{"compound": "MnTe2", "space_group": "P-3m1", "system": "on the lattice of VTe2", "method": "DFT-LDA", "remark": "without LO-TO splitting", "ω_max(Γ) [cm^-1]": 256, "experiment": "unstrained MnTe2 (Pa-3): highest zone-centre phonon 183 cm⁻¹ (single crystal, polarised Raman scattering)"}
{"compound": "InGaS2Se", "space_group": "Cmc21", "method": "DFT-LDA", "remark": "without LO-TO splitting", "ω_max(Γ) [cm^-1]": 384}
{"compound": "BaCdSn2Se4", "space_group": "C2/m", "method": "DFT (r2SCAN)", "remark": "without LO-TO splitting", "ω_max(Γ) [cm^-1]": 183}
{"compound": "InAl3Sb4", "space_group": "P3m1", "system": "+3% biaxial strain in the (11-20) plane", "method": "DFT (PBEsol)", "remark": "without LO-TO splitting", "ω_max(Γ) [cm^-1]": 302}
{"compound": "NiSe2", "space_group": "P-3m1", "system": "+2.4% biaxial strain in the (0001) plane, other dimensions held", "method": "rVV10", "remark": "without LO-TO splitting", "ω_max(Γ) [cm^-1]": 233}
{"compound": "Ge2AlTaO6", "space_group": "Pmm2", "method": "MACE-MPA-0 (machine-learned potential)", "remark": "without LO-TO splitting", "ω_max(Γ) [cm^-1]": 663}
{"compound": "Cu2HgSiSSe3", "space_group": "Cm", "method": "DFT (r2SCAN)", "remark": "without LO-TO splitting", "ω_max(Γ) [cm^-1]": 463}
{"compound": "HfIn2Zn", "space_group": "I-4m2", "method": "PET-OMat-S (machine-learned potential)", "remark": "without LO-TO splitting", "ω_max(Γ) [cm^-1]": 168}
{"compound": "La2PtSe", "space_group": "R-3m", "method": "MACE-MPA-0 (machine-learned potential)", "remark": "without LO-TO splitting", "ω_max(Γ) [cm^-1]": 118}
{"compound": "Ba2CoGa", "space_group": "R3m", "system": "+0.5% uniaxial strain along [11-20]", "method": "DFT (r2SCAN)", "remark": "without LO-TO splitting", "ω_max(Γ) [cm^-1]": 186}
{"compound": "SnSe", "space_group": "P3m1", "system": "+2.4% biaxial strain in the (0001) plane, other dimensions held", "method": "r2SCAN+rVV10", "remark": "without LO-TO splitting", "ω_max(Γ) [cm^-1]": 195}
{"compound": "KCO3", "space_group": "R-3c", "method": "DFT (r2SCAN)", "remark": "without LO-TO splitting", "ω_max(Γ) [cm^-1]": 1444}
{"compound": "In3Al2P3Sb2", "space_group": "R3m", "system": "on the lattice of In3Al2As3Sb2", "method": "PET-OMat-S (machine-learned potential)", "remark": "without LO-TO splitting", "ω_max(Γ) [cm^-1]": 378}
{"compound": "AgAl6", "space_group": "C2/m", "method": "EAM (force field)", "remark": "without LO-TO splitting", "ω_max(Γ) [cm^-1]": 292}
{"compound": "TiRuAl2", "space_group": "F-43m", "system": "at 4 GPa", "method": "DFT (r2SCAN)", "remark": "without LO-TO splitting", "ω_max(Γ) [cm^-1]": 399}
{"compound": "PbGe2Si5", "space_group": "P3m1", "method": "PET-OMat-S (machine-learned potential)", "remark": "without LO-TO splitting", "ω_max(Γ) [cm^-1]": 472}
{"compound": "Cu2CdSiSTe2Se", "space_group": "Cm", "system": "+1.2% shear strain between [100] and [010]", "method": "DFT (r2SCAN)", "remark": "without LO-TO splitting", "ω_max(Γ) [cm^-1]": 435}
{"compound": "Cs2CaCdBi2", "space_group": "P-4m2", "method": "DFT (PBEsol)", "remark": "without LO-TO splitting", "ω_max(Γ) [cm^-1]": 180}
{"compound": "TaNiSi", "space_group": "F-43m", "system": "at 15 GPa", "method": "DFT (PBEsol)", "remark": "without LO-TO splitting", "ω_max(Γ) [cm^-1]": 349}
{"compound": "BeCd2ZnTe4", "space_group": "R3m", "system": "+1% biaxial strain in the (0001) plane", "method": "DFT (r2SCAN)", "remark": "without LO-TO splitting", "ω_max(Γ) [cm^-1]": 460}
{"compound": "InCu3O2", "space_group": "P2", "method": "DFT (r2SCAN)", "remark": "without LO-TO splitting", "ω_max(Γ) [cm^-1]": 659}
{"compound": "Li2HgSiS2Se2", "space_group": "Fmm2", "method": "PET-MAD-S 1.6+D3(BJ) (machine-learned potential)", "remark": "without LO-TO splitting", "ω_max(Γ) [cm^-1]": 495}
{"compound": "ScInZnSe3", "space_group": "Cmcm", "method": "hybrid DFT (HSE06)", "remark": "without LO-TO splitting", "ω_max(Γ) [cm^-1]": 267}
{"compound": "InGa5P6", "space_group": "P-4m2", "method": "DFT (r2SCAN)", "remark": "without LO-TO splitting", "ω_max(Γ) [cm^-1]": 385}